Simulation summary

[PET-OMat-S (machine-learned potential)] wurtzite BP: volume = 12 Å³/atom [observed: BP (F-43m): volume 11.68 Å³/atom (diffraction)]